Crystal & Space group & System & Functional & Remark & Result & expt. \\
\hline
SrLaGaO4 & I4mm & -0.75% biaxial strain in the (110) plane & DFT-PBEsol & - & volume per atom 13.0 Å3/atom & - \\
MoTaC$_2$ & C2/m & - & DFT (r2SCAN) & - & density of states N(E) averaged over approximately E$_F$ ± 0.4 eV 0.407 states/eV per atom & - \\
Si$_2$GeO$_6$ & C222 & (010)-plane biaxial strain: +1% & DFT (r2SCAN) & - & cell parameter a 5.171 Å; unit-cell parameter b 8.913 Å; c lattice constant 5.714 Å; crystallographic density D$_x$ 2.835 g/cm³; mean distance to the closest neighbouring atom 1.627 Å; shortest Si–neighbor distance in the first coordination shell 1.613 Å & - \\
Mg$_3$TeO$_6$ & R-3 & - & DFT-PBEsol & - & volume per atom 11.1 Å3/atom & - \\
ScLaO$_3$ & I4/mcm & external pressure of 5 GPa & DFT-PBEsol & - & ΔV/V$_0$ -2.791 % & - \\
MoZrO$_5$ & Pm & (010)-plane biaxial strain: -0.5% & DFT-PBE & - & longest Mo bond length in the first coordination shell 2.206 Å; out-of-plane strain normal to (010) 0.094 % & - \\
ZnSiO$_3$ & Pnma & - & MACE-MPA-0 (machine-learned potential) & - & B$_0$ 233 GPa & ZnSiO3 (high-pressure P21/c clinopyroxene): bulk modulus = 68 GPa (high-pressure phase, K0 referred to zero pressure) \\
ordered GeS$_{0.25}$Se$_{0.25}$Te$_{0.5}$ & - & 2D sheet & HSE06@PBE & - & calculated E$_g$^dir 0.903 eV & - \\
rock-salt SnSe & Fm-3m & - & rev-vdW-DF2 & - & volume per atom 28.4 Å3/atom & volume = 27.27 Å³/atom (diffraction) \\
GdLiOS & P4/nmm & (001)-plane biaxial strain: -0.5% & DFT-PBE & - & cell parameter a 3.860 Å; c lattice constant 8.653 Å; crystallographic density D$_x$ 5.467 g/cm³; mean distance to the closest neighbouring atom 2.345 Å; shortest S–neighbor distance in the first coordination shell 2.425 Å; longest S bond length in the first coordination shell 2.425 Å & - \\
V$_2$O$_5$ & I4/mmm & - & DFT-PBEsol & - & volume per atom 15.3 Å3/atom & V2O5 (Pmmn): volume = 12.65 Å³/atom (diffraction) \\
GaAl$_2$InSc$_4$N$_8$ & P2/m & uniaxial strain ε = +2% along [010] & PET-MAD-S 1.6+D3(BJ) (machine-learned potential) & - & volume per atom 10.6 Å3/atom & - \\
CrVTaC & P-3m1 & external pressure of 3 GPa & LAK & - & calculated E$_g$ 0.00 eV & - \\
TiSiO$_4$ & F-43m & - & hybrid DFT (HSE06) & - & calculated E$_g$ 5.78 eV & - \\
Cu3Fe3SSe5 & P3m1 & +3% biaxial strain in the (0001) plane, other dimensions held & rev-vdW-DF2 & - & density of states N(E) averaged over approximately E$_F$ ± 0.4 eV 0.768 states/eV per atom; spin polarization around the Fermi energy -23.59 %; largest atomic spin magnetic moment 3.189 Bohr magnetons; total energy per atom referenced to zero strain 16.03 meV/atom; mean in-plane stress σ$_∥$ (positive = tensile) 4.320 GPa & - \\
YGaO3 & P63cm & on the lattice of ScGaO3 & DFT (r2SCAN) & - & B$_0$ 275 GPa & - \\
Mg$_3$STe$_2$ & P-3m1 & - & MACE-MPA-0 (machine-learned potential) & - & stiffness matrix element C44 29.38 GPa & - \\
Zr$_2$AlLiO$_6$ & P4/mmm & - & DFT-PBE & doubtful & density of states N(E) averaged over approximately E$_F$ ± 0.2 eV 0.111 states/eV per atom & - \\
cubic SrSnO3 & Pm-3m & - & HSE06@PBE & - & calculated E$_g$ 3.13 eV & SrSnO3 (orthorhombic perovskite, Pnma): band gap = 4.27 eV (indirect) \\
RbCuAlN2 & P-4m2 & - & DFT (r2SCAN) & - & density of states N(E) averaged over approximately E$_F$ ± 0.2 eV 0.132 states/eV per atom; spin polarization around the Fermi energy 24.69 %; largest atomic spin magnetic moment 0.462 Bohr magnetons & - \\
V$_2$Nb$_3$N$_5$ & C2/m & - & RPBE & not the ground state; doubtful: it includes the strain energy of another functional's geometry & heat of formation -1.01 eV/atom & - \\
2H-AlP & - & - & DFT (r2SCAN) & - & heat of formation -0.74 eV/atom & AlP (F-43m): formation enthalpy = -166.5 kJ/mol (single crystal, 298 K) \\
La6ZnGeC2 & P4/mmm & - & PBE+D3 & - & density of states N(E) averaged over approximately E$_F$ ± 0.2 eV 0.912 states/eV per atom & - \\
Sn$_6$Te$_5$Se & Amm2 & - & rev-vdW-DF2 & - & volume per atom 31.0 Å3/atom & - \\